{"formula": "CdZnTe₂", "sg": "P3m1", "case": "biaxially strained by -1% in the (0001) plane", "xc": "PET-MAD-S 1.6 (machine-learned potential)", "wavenumber of the lowest-lying optical phonon at the Brillouin zone centre (negative if imaginary) [cm⁻¹]": 35.80}
{"formula": "Al₃GaP₄", "sg": "Cm", "xc": "PBEsol", "wavenumber of the lowest-lying optical phonon at the Brillouin zone centre (negative if imaginary) [cm⁻¹]": 88.98, "orientationally averaged electronic relative permittivity ε_r,∞": 8.947, "n_∞ (orientational average)": 2.991}
{"formula": "MgAgAs-type LuNiSb", "case": "(111) in-plane biaxial strain of +3.6%, no out-of-plane cell relaxation", "xc": "PBEsol", "wavenumber of the lowest-lying optical phonon at the Brillouin zone centre (negative if imaginary) [cm⁻¹]": 140.3}
{"formula": "InGaS₂", "sg": "I222", "xc": "PBEsol", "wavenumber of the lowest-lying optical phonon at the Brillouin zone centre (negative if imaginary) [cm⁻¹]": -63.83}
{"formula": "CoCu", "sg": "Pmmn", "xc": "EAM (force field)", "wavenumber of the lowest-lying optical phonon at the Brillouin zone centre (negative if imaginary) [cm⁻¹]": 120.3}
{"formula": "FeSi-type RuSi", "sg": "P213", "case": "+1% biaxial strain in the (001) plane", "xc": "PET-MAD-S 1.6 (machine-learned potential)", "wavenumber of the lowest-lying optical phonon at the Brillouin zone centre (negative if imaginary) [cm⁻¹]": 135.4}
{"formula": "B2 AlPd", "sg": "Pm3̄m", "case": "uniaxial [110] strain of +1.6%", "xc": "PBE", "wavenumber of the lowest-lying optical phonon at the Brillouin zone centre (negative if imaginary) [cm⁻¹]": 212.6}
{"formula": "MgAgZnSn", "sg": "F-43m", "xc": "PET-OMAD-S (machine-learned potential)", "wavenumber of the lowest-lying optical phonon at the Brillouin zone centre (negative if imaginary) [cm⁻¹]": 78.68}
{"formula": "V₃Nb₂C₅", "sg": "I4/mmm", "xc": "PET-MAD-S 1.6 (machine-learned potential)", "wavenumber of the lowest-lying optical phonon at the Brillouin zone centre (negative if imaginary) [cm⁻¹]": 94.82}
{"formula": "double perovskite Ba2NiMoO6", "sg": "Fm-3m", "xc": "r²SCAN", "remark": "not the ground state", "wavenumber of the lowest-lying optical phonon at the Brillouin zone centre (negative if imaginary) [cm⁻¹]": 124.8}
{"formula": "InGaSe₂", "sg": "R3m", "case": "(0001) in-plane biaxial strain of -2.4%, no out-of-plane cell relaxation", "xc": "PBE+D3(BJ)", "wavenumber of the lowest-lying optical phonon at the Brillouin zone centre (negative if imaginary) [cm⁻¹]": 47.05}
{"formula": "GeZrO₄", "sg": "Cmmm", "xc": "LDA", "wavenumber of the lowest-lying optical phonon at the Brillouin zone centre (negative if imaginary) [cm⁻¹]": 117.3, "orientationally averaged electronic relative permittivity ε_r,∞": 4.864, "n_∞ (orientational average)": 2.205}
{"formula": "isoferroplatinum (FePt₃)", "xc": "CHGNet 0.3.0 (machine-learned potential)", "remark": "not the ground state", "wavenumber of the lowest-lying optical phonon at the Brillouin zone centre (negative if imaginary) [cm⁻¹]": 75.11}
{"formula": "BaSrZr₂O₆", "sg": "Amm2", "xc": "SevenNet-0 (machine-learned potential)", "wavenumber of the lowest-lying optical phonon at the Brillouin zone centre (negative if imaginary) [cm⁻¹]": -32.42}
{"formula": "nickel(II) oxide (NiO)", "case": "2D form, -1% in-plane biaxial strain", "xc": "rigid-ion Morse (force field)", "wavenumber of the lowest-lying optical phonon at the Brillouin zone centre (negative if imaginary) [cm⁻¹]": 503.1}
{"formula": "Bi₂OSBr₂", "sg": "P4̄m2", "xc": "r2SCAN+D4", "wavenumber of the lowest-lying optical phonon at the Brillouin zone centre (negative if imaginary) [cm⁻¹]": -96.35}
{"formula": "TaWAs₂", "sg": "Pmm2", "case": "(100) in-plane biaxial strain of -3.6%, no out-of-plane cell relaxation", "xc": "PET-OMat-S (machine-learned potential)", "wavenumber of the lowest-lying optical phonon at the Brillouin zone centre (negative if imaginary) [cm⁻¹]": 77.87}
{"formula": "nickel monoaluminide (NiAl)", "sg": "R3̄m", "case": "biaxially strained by +0.8% in the (0001) plane", "xc": "LDA", "wavenumber of the lowest-lying optical phonon at the Brillouin zone centre (negative if imaginary) [cm⁻¹]": 205.4}
{"formula": "KYSn2O6", "sg": "Fm-3m", "xc": "PBEsol", "wavenumber of the lowest-lying optical phonon at the Brillouin zone centre (negative if imaginary) [cm⁻¹]": -295.6}
{"formula": "cassiterite (stannic oxide)", "xc": "r²SCAN", "wavenumber of the lowest-lying optical phonon at the Brillouin zone centre (negative if imaginary) [cm⁻¹]": 118.4}
{"formula": "H₂GeMoO₆", "sg": "R3̄", "xc": "SevenNet-l3i5 (machine-learned potential)", "wavenumber of the lowest-lying optical phonon at the Brillouin zone centre (negative if imaginary) [cm⁻¹]": -1538}
{"formula": "spinel sodium molybdate", "xc": "PBE", "wavenumber of the lowest-lying optical phonon at the Brillouin zone centre (negative if imaginary) [cm⁻¹]": 109.0, "orientationally averaged electronic relative permittivity ε_r,∞": 2.860, "n_∞ (orientational average)": 1.691, "optical birefringence (extraordinary minus ordinary)": 0.000, "observed": "refractive index 1.714 (powder, at 589 nm, grain immersion)"}
{"formula": "tungsten diselenide (WSe₂)", "sg": "P6₃/mmc", "case": "in the WS₂ lattice", "xc": "rev-vdW-DF2", "wavenumber of the lowest-lying optical phonon at the Brillouin zone centre (negative if imaginary) [cm⁻¹]": 39.96}
{"formula": "SnGeSSe", "sg": "R3m", "xc": "PBEsol", "wavenumber of the lowest-lying optical phonon at the Brillouin zone centre (negative if imaginary) [cm⁻¹]": 62.67}
{"formula": "zinc-blende gallium antimonide", "case": "(001) in-plane biaxial strain of +2%, no out-of-plane cell relaxation", "xc": "PBEsol", "wavenumber of the lowest-lying optical phonon at the Brillouin zone centre (negative if imaginary) [cm⁻¹]": 209.1}
{"formula": "titanium orthosilicate (TiSiO₄)", "sg": "Pmma", "xc": "SevenNet-l3i5 (machine-learned potential)", "wavenumber of the lowest-lying optical phonon at the Brillouin zone centre (negative if imaginary) [cm⁻¹]": -72.58}
{"formula": "Sc₄AlN₅", "sg": "C2/m", "xc": "PET-OMat-S (machine-learned potential)", "wavenumber of the lowest-lying optical phonon at the Brillouin zone centre (negative if imaginary) [cm⁻¹]": 184.8}
{"formula": "HgZn₃S₄", "sg": "P3m1", "case": "(0001) in-plane biaxial strain of +1.5%, no out-of-plane cell relaxation", "xc": "PBE", "wavenumber of the lowest-lying optical phonon at the Brillouin zone centre (negative if imaginary) [cm⁻¹]": 32.62}
{"formula": "K₂PtSi₂", "sg": "P3̄m1", "xc": "PET-MAD-S 1.6 (machine-learned potential)", "wavenumber of the lowest-lying optical phonon at the Brillouin zone centre (negative if imaginary) [cm⁻¹]": 22.93}
{"formula": "TiFe₃Co₂", "sg": "Cmmm", "xc": "EAM (force field)", "wavenumber of the lowest-lying optical phonon at the Brillouin zone centre (negative if imaginary) [cm⁻¹]": 73.49}
{"formula": "FeCo₂Pd", "sg": "P4mm", "xc": "PET-OMat-S (machine-learned potential)", "wavenumber of the lowest-lying optical phonon at the Brillouin zone centre (negative if imaginary) [cm⁻¹]": 108.0}
{"formula": "ThTiB₄", "sg": "Cmmm", "case": "in the ThVB₄ lattice", "xc": "PET-MAD-S 1.6 (machine-learned potential)", "wavenumber of the lowest-lying optical phonon at the Brillouin zone centre (negative if imaginary) [cm⁻¹]": 133.0}